DFT results

With G0W0 from r2SCAN, we obtain for cubic SrIrAs (P2$_1$3) a lifetime of electrons at 2 eV by G0W0 of 7.8 fs, an inelastic mean free path of electrons at 2 eV by G0W0 of 2.0 nm, an inelastic mean free path of electrons at 5 eV by G0W0 of 0.73 nm, a lifetime of holes at 2 eV by G0W0 of 8.2 fs and an inelastic mean free path of holes at 2 eV by G0W0 of 0.7 nm. With Meep, on r2SCAN, we obtain for tetragonal La$_5$AuIn$_2$ (I4/mcm) (gap: HSE06) a mask's difference in best focus between two pitches of 13.1 nm and a contrast of the mask's dense lines of 92.5 %. With AMSET without the carriers' screening of phonons (r2SCAN's bands fitted to HSE06's, with spin-orbit coupling), we obtain for cubic ordered Mg$_{0.75}$Hg$_{0.25}$Te (P-43m) a share of polar phonons in the pure crystal's scattering of electrons at 900 K of 97 %, a ratio of the best axis's peak power factor with electrons at 900 K by AMSET to the worst axis's at that doping of 1.0, a peak power factor with electrons at 900 K by AMSET along the best axis of 6.5 μW/(cm K²), a conductivity with 10¹⁹ electrons per cm³ at 900 K by AMSET of 58 S/cm and a mobility with 10¹⁹ electrons per cm³ at 900 K by AMSET of 36 cm²/(V s). Calculations on GaAlN2 (I-42d) with HSE06+D3 yield a volume of 10.6 Å³ per atom. Calculations on wollastonite-type CaGeO$_3$ (wavelength: 248, thickness: 2000, diameter: 50, bias: 3, gap: HSE06, bands: semilocal) with a photodiode's simulation (drift-diffusion, with HSE06's gap and AMSET on r2SCAN's bands) (remark: for evenly absorbed light, since the calculation absorbs none) yield a photodiode bandwidth of 0.15 GHz and a saturation current density of 26.2 A/cm². With Boltzmann equation in r2SCAN, we obtain for CaAl4O7 (C2/c) a share of the lattice thermal conductivity that is tunnelling between modes at 300 K by the Boltzmann equation in r2SCAN of 7.00 %, a ratio of the best direction's lattice thermal conductivity to the worst's at 300 K by the Boltzmann equation in r2SCAN of 1.53, a lattice thermal conductivity in its worst direction at 300 K by the Boltzmann equation in r2SCAN of 7.98 W/(m K), a mean width of the phonons, as a share of their frequency, in r2SCAN at 300 K of 1.2 % and a mean lattice thermal conductivity in r2SCAN at 300 K of 9.66 W/(m K). Measurements on SrHfO3 (Pnma) find a band gap of 6.1 eV (film, spectroscopic ellipsometry). Calculations on tetragonal SrHfO$_3$ with hybrid DFT (HSE06) yield a computed least direct gap of 5.78 eV. With DFT (r2SCAN), we obtain for orthorhombic SrY$_2$S$_4$ (Pnma) a lattice thermal conductivity in its best direction at 300 K by the Boltzmann equation in r2SCAN of 3.96 W/(m K). With r2SCAN+rVV10, we obtain for monoclinic CeTe$_2$I$_2$ (C2/m) a volume of 40.2 Å³ per atom. With DFT (r2SCAN), we obtain for the (21-31) face of hexagonal YAgPb (P-62m) a surface energy of 1.02 J/m². With DFT (r2SCAN), we obtain for Y2SiTe (I41/amd) a bulk modulus of 64 GPa. Calculations on monoclinic ScTa$_4$C$_4$ (C2/m) with DFT (r2SCAN) yield a density of 12.24 g/cm³, an energy above competing phases of 17 meV/atom, a cohesive energy of 8.14 eV/atom and a states at Fermi level of 0.24 per eV per atom. With r2SCAN+rVV10, we obtain for La4Sb2Te (I-42d) a volume of 32.0 Å³ per atom. With DFT (r2SCAN), we obtain for Ca2AuZn2P3 (P63/mmc) an energy of formation of -0.89 eV per atom. With DFT (r2SCAN), we obtain for orthorhombic La$_3$SiN$_4$F (Pnma) a net moment of 0.00 μB per atom. With r2SCAN+rVV10, we obtain for the (001) surface of HfTaSe (P4/nmm) a work function of 4.05 eV.